Simulation summary

ZB GaAs
functional: PBE
atomic volume: 24.0 A^3/atom
experiment: volume 22.59 Å³/atom (diffraction)

Ag2ZnSnO4 in P-3m1
functional: PBEsol
mass per unit volume: 6.959 g/cm^3
mean nearest-neighbor separation: 2.063 Å
a-axis lattice constant: 3.190 Å
cell length c: 12.56 Å
avg. NN distance at the Ag site (2 neighbors): 2.104 Å

RuPt₃Ni₄Si₈ in Pm
functional: PBE
atomic volume: 13.8 A^3/atom

B1 SiC
functional: WC
remark: doubtful: it includes the strain energy of another functional's geometry
energy relative to zinc blende: 688.5 meV atom⁻¹